{"formula": "HgAg2SiS4", "sg": "I-42m", "xc": "MS2", "calculated band gap E_g [eV]": 0.76}
{"formula": "CaCuP", "sg": "P6₃/mmc", "experimental value": "CaCuP (hexagonal, planar Cu-P sheets, P63/mmc): band gap = 0.9 eV (film, optical transmission and reflection)", "xc": "LDA", "calculated band gap E_g [eV]": 0.00}
{"formula": "ZnGa2Se4", "sg": "P-42m", "experimental value": "ZnGa2Se4 (phase not stated): band gap = 2.2 eV (298 K, approximate; structure uncertain)", "xc": "HSE06", "calculated band gap E_g [eV]": 2.18}
{"formula": "ordered GaP₀.₅As₀.₂₅Sb₀.₂₅", "sg": "P3m1", "xc": "HSE06", "calculated band gap E_g [eV]": 0.34}
{"formula": "ordered BeHg₂Te₀.₅Se₂.₅", "sg": "Cm", "xc": "M06-HF", "calculated band gap E_g [eV]": 5.85}
{"formula": "aluminum nitride", "sg": "F-43m", "case": "uniaxially strained by +1.5% along [001]", "experimental value": "unstrained AlN (zincblende, F-43m): band gap = 5.4 eV (0 K)", "xc": "HSE06", "calculated band gap E_g [eV]": 4.51}
{"formula": "In₄Sb₃Bi", "sg": "P-43m", "case": "(001)-plane biaxial strain: +4.5%, cell clamped out of plane", "xc": "TASK", "calculated band gap E_g [eV]": 0.00}
{"formula": "Sb5AlN3P3", "sg": "P3m1", "xc": "r2SCAN", "calculated band gap E_g [eV]": 0.20}
{"formula": "KSrBiBr₆", "sg": "P312", "xc": "HSE06", "calculated band gap E_g [eV]": 4.51}
{"formula": "L21 NbNi₂Ga", "experimental value": "band gap = 0 eV (a metal, no gap)", "xc": "N12", "calculated band gap E_g [eV]": 0.00}
{"formula": "Sn₄PbGeS₂Te₄", "sg": "Cm", "xc": "HSE06", "calculated band gap E_g [eV]": 0.35}
{"formula": "ordered Ga₀.₈Al₀.₂P₀.₄As₀.₆", "sg": "R3m", "xc": "B3LYP", "calculated band gap E_g [eV]": 2.10}
{"formula": "β-HgS", "sg": "F-43m", "case": "+1.2% shear strain between [110] and [001]", "experimental value": "HgS (F-43m): optical gap = 0.54 eV (film, absorption edge from transmission and reflection)", "xc": "revPBE0", "calculated band gap E_g [eV]": 1.13}
{"formula": "LaLuAg₂Cu₂Zn₆", "sg": "Imm2", "case": "-0.8% (010) biaxial strain", "xc": "r²SCAN+SOC", "calculated band gap E_g [eV]": 0.00}
{"formula": "CaMn₂Si₂N", "sg": "I4/mmm", "xc": "HSE06", "remark": "not the ground state", "calculated band gap E_g [eV]": 0.00}
{"formula": "AgSn₂Te₃", "sg": "Immm", "xc": "HSE03", "calculated band gap E_g [eV]": 0.00}
{"formula": "HfTaCN", "sg": "Pmma", "case": "in the unit cell of HfZrCN", "xc": "SCAN", "calculated band gap E_g [eV]": 0.00}
{"formula": "Sn₂TiSe₄Te₂", "sg": "C2/m", "xc": "rVV10", "remark": "doubtful: it relaxed to a cell whose proportions differ from the given one's by over 8%", "calculated band gap E_g [eV]": 0.00}
{"formula": "Ge3Si2C", "sg": "P3m1", "case": "+2.4% biaxial strain in the (11-20) plane", "xc": "r²SCAN+SOC", "calculated band gap E_g [eV]": 0.00}
{"formula": "ordered MgS₀.₅Te₀.₅", "sg": "I-42d", "case": "at 1 gigapascals", "xc": "GW (G0W0@PBEsol)", "calculated band gap E_g [eV]": 3.83}
{"formula": "Sn₂HfF₈", "sg": "C2/m", "xc": "DD-r²SCANH+SOC", "calculated band gap E_g [eV]": 6.76}
{"formula": "WTiC", "sg": "P-3m1", "xc": "PBEsol+DMFT", "calculated band gap E_g [eV]": 0.00}
{"formula": "Cd₅OS₄", "sg": "I-4m2", "xc": "HSE06", "calculated band gap E_g [eV]": 1.71}
{"formula": "hexagonal delafossite YCuO₂", "case": "-1% (0001) biaxial strain", "experimental value": "unstrained YCuO2 (phase not stated): optical gap = 3.5 eV", "xc": "HSE06", "calculated band gap E_g [eV]": 3.97}